Task: estimate the r²SCAN+rVV10 result for the Au-In compound Au3In (space group Pm-3m, cubic).
Answer: density of states within about 0.2 eV of the Fermi level 0.295 states/eV per atom and mean Fermi velocity 12.55 10⁵ m/s

Q: What does HSE give for the Ca-Y-Ir-Rh compound CaYIrRh3 (space group R3m, rhombohedral)?
A: The formation energy is -0.69 eV per atom.

Q: What does GGA-PBEsol give for Cd4SiGeO8 (space group F-43m, cubic)?
A: The formation energy is -1.55 eV per atom.

Q: What does GGA-PBEsol give for Nb8Ni3Ru (space group C2/m)?
A: The volume is 15.4 Å³ per atom.

Task: estimate the LDA result for 4H-SiC (strained +4.5% in shear between [0001] and [1-100]).
Answer: energy relative to the unstrained cell 10.38 meV/atom and shear stress 7.216 GPa

Q: What does TM give for the Zr-Ga-Al compound ZrGa2Al3 (space group P-4m2, tetragonal)?
A: The formation energy is -0.27 eV per atom.

Task: estimate the optB88-vdW result for BiSbTe3 (space group P2/m, monoclinic) (at 1.5 GPa).
Answer: theoretical band gap 0.00 eV

Q: What does HLE16 give for KInO2 (potassium indium oxide) (space group P6_3/mmc, hexagonal)?
A: The electron effective mass is 0.46 electron masses.

Task: estimate the SevenNet-0 (machine-learned potential) result for Ga2BiAsO8 (space group Cmmm, orthorhombic).
Answer: bulk modulus 148 GPa

Q: What does r²SCAN give for YScInN3 (yttrium scandium indium nitride) (space group P3m1, trigonal) (-2% isotropic strain within the (0001) plane)?
A: The energy relative to the unstrained cell is 14.61 meV/atom and the mean in-plane stress, positive in tension is -9.092 GPa.

Task: estimate the MEAM (force field) result for L12 PdCu3 (space group Pm-3m, cubic).
Answer: volume 12.0 Å³ per atom
As measured, PdCu3 (Pm-3m) has a volume of 12.56 Å³/atom (diffraction).

Q: What does PBE0 give for GaAlB2P4 (space group Pm) (-2.4% biaxial strain in the (100) plane)?
A: The lowest optical phonon at the zone centre (negative if imaginary) is 87.65 cm⁻¹.

Q: What does GGA-PBEsol give for the Ir-Rh-Pt-Al compound IrRhPt4Al6 (space group I4/mmm, tetragonal)?
A: The bulk modulus is 189 GPa.

Task: estimate the BLYP result for the Ta-Ru-Ir-Cu compound TaRuIrCu (space group Pmmm, orthorhombic).
Answer: density of states within about 0.2 eV of the Fermi level 0.916 states/eV per atom and mean Fermi velocity 2.821 10⁵ m/s

Task: estimate the GGA-PBEsol result for InGa3AlAs2Sb3 (space group Cm, monoclinic) (at 4.5 GPa) (remark: without LO-TO splitting).
Answer: highest zone-center phonon 352 cm⁻¹

Task: estimate the PET-OMat-S (machine-learned potential) result for RbNaCdSe2 (rubidium sodium cadmium selenide) (space group I-4m2, tetragonal).
Answer: elastic constant C44 2.21 GPa, Poisson's ratio (Hill average) 0.327, longitudinal speed of sound in a polycrystal 2.582 km/s, transverse speed of sound in a polycrystal 1.311 km/s and elastic Debye temperature 139.8 K

Task: estimate the r²SCAN result for La4PAsSb2 (space group P2/m, monoclinic) ([001] axis strained by +1%, remaining dimensions unchanged).
Answer: mean distance to the nearest neighbour 3.141 Å, shortest distance from As to its first shell of neighbours 3.118 Å and longest distance from As to its first shell of neighbours 3.134 Å

Task: estimate the LDA result for LiCdCl3 (lithium cadmium chloride) (space group Pm-3m, cubic).
Answer: electron effective mass 0.24 electron masses

Task: estimate the r²SCAN result for AgGaTe2 (space group R-3m) (on the lattice of InGaTe2).
Answer: resistivity times mean free path, ρλ (in the basal plane) 15.25 10⁻¹⁶ Ω m² and resistivity times mean free path, ρλ (along c) 15.51 10⁻¹⁶ Ω m²

Q: What does r²SCAN+rVV10 give for Pd3Bi (space group Pmmn)?
A: The density of states within about 0.2 eV of the Fermi level is 0.476 states/eV per atom.

Q: What does HSE give for Ca3SeO6 (space group R-3, rhombohedral)?
A: The highest zone-centre vibration of the computed cell is 760.6 cm⁻¹.

Q: What does GGA-PBEsol give for Sr3CuAg2As3 (strontium copper silver arsenide) (space group R32, rhombohedral) (-2% isotropic strain within the (10-10) plane)?
A: The volume is 22.9 Å³ per atom.

Task: estimate the r²SCAN result for MoCo2 (space group Immm).
Answer: density of states within about 0.2 eV of the Fermi level 0.851 states/eV per atom, mean Fermi velocity 3.390 10⁵ m/s, spin polarisation near the Fermi level -42.27 % and largest spin moment on one atom 1.384 μB

Task: estimate the GGA-PBEsol result for Mg3BN3 (space group P4/mmm) (+2.4% uniaxial strain along [110]) (remark: doubtful: the gap is so narrow that the bands may be crossed or inverted).
Answer: theoretical band gap 0.11 eV

Task: estimate the AM05 result for HfTi2Rh2NiAl3 (space group Amm2, orthorhombic).
Answer: volume 15.0 Å³ per atom

Task: estimate the HSE result for CsIrSe2 (space group P-3m1).
Answer: elastic constant C13 31.57 GPa, elastic constant C33 100.2 GPa, elastic constant C44 27.99 GPa, Poisson's ratio (Hill average) 0.259, longitudinal speed of sound in a polycrystal 3.778 km/s and transverse speed of sound in a polycrystal 2.155 km/s

Q: What does MACE-MPA-0 (machine-learned potential) give for SbSeO (space group I4/mmm, tetragonal)?
A: The lowest optical phonon at the zone centre (negative if imaginary) is -66.64 cm⁻¹.

Q: What does GGA-PBEsol give for CdHgZn2Se4 (cadmium mercury zinc selenide) (space group P-42m, tetragonal) (strained +1.5% in shear between [110] and [001])?
A: The energy relative to the unstrained cell is 0.510 meV/atom and the shear stress is 0.431 GPa.

Task: estimate the r²SCAN result for In5AlAs3Bi3 (space group P3m1, trigonal) (-3% strain applied along the [11-20] axis).
Answer: energy relative to the unstrained cell 5.291 meV/atom and uniaxial stress, positive in tension -1.807 GPa

Q: What does GW (G0W0 from HSE06) give for InAl3AsSb3 (space group Cm, monoclinic) (at 1 GPa)?
A: The theoretical smallest direct gap is 1.347 eV.

Q: What does PET-OMAD-S (machine-learned potential) give for AlB2-type MgB2 (space group P6/mmm, hexagonal) (+1.5% strain applied along the [11-20] axis)?
A: The lowest optical phonon at the zone centre (negative if imaginary) is 326.6 cm⁻¹.

Q: What does r²SCAN+SOC give for Ta2MoN3 (tantalum molybdenum nitride) (space group P-62c, hexagonal)?
A: The density of states within about 0.4 eV of the Fermi level is 0.361 states/eV per atom.